{"compound": "AlScLi2O4", "space_group": "No. 164", "method": "DFT (PBE)", "cell volume per atom [Å^3/atom]": 11}
{"compound": "β-quartz silicon(IV) oxide", "method": "DFT (PBE)", "cell volume per atom [Å^3/atom]": 14, "measured": "volume 13.23 Å³/atom (diffraction)"}
{"compound": "Al2GaInSb4", "space_group": "No. 6", "system": "-0.5% [001] uniaxial strain", "method": "PET-OMAD-S (machine-learned potential)", "cell volume per atom [Å^3/atom]": 30}
{"compound": "ScGaO3", "space_group": "No. 156", "method": "MACE-MPA-0 (machine-learned potential)", "cell volume per atom [Å^3/atom]": 12}
{"compound": "Fe4TiLaSi4", "space_group": "No. 12", "method": "DFT (PBE)", "cell volume per atom [Å^3/atom]": 15}
{"compound": "TaGa", "space_group": "No. 65", "system": "-1.5% [010] uniaxial strain", "method": "MACE-MPA-0 (machine-learned potential)", "cell volume per atom [Å^3/atom]": 17}
{"compound": "ZrCaLi2O4", "space_group": "No. 164", "method": "DFT-LDA", "cell volume per atom [Å^3/atom]": 13}
{"compound": "AlGa2InO6", "space_group": "No. 146", "system": "-3% [1-100] uniaxial strain", "method": "DFT (PBE)", "cell volume per atom [Å^3/atom]": 10}
{"compound": "rhombohedral Sb", "space_group": "R-3m", "system": "-1% uniaxial strain along [11-20]", "method": "PET-OMAD-S (machine-learned potential)", "cell volume per atom [Å^3/atom]": 30, "measured": "unstrained Sb (R-3m): volume 30.20 Å³/atom (diffraction)"}
{"compound": "PtAgCu2", "space_group": "C2/m", "method": "SevenNet-0 (machine-learned potential)", "cell volume per atom [Å^3/atom]": 15}
{"compound": "ZnWO4", "space_group": "P2/c", "system": "+1.5% uniaxial strain along [100]", "method": "DFT-LDA", "cell volume per atom [Å^3/atom]": 11, "measured": "unstrained ZnWO4 (P2/c): volume 11.07 Å³/atom (293 K, diffraction)"}
{"compound": "Ni3LiNa2O6", "space_group": "No. 2", "system": "biaxial ε_∥ = -3%, (010) plane", "method": "PET-OMat-S (machine-learned potential)", "cell volume per atom [Å^3/atom]": 9}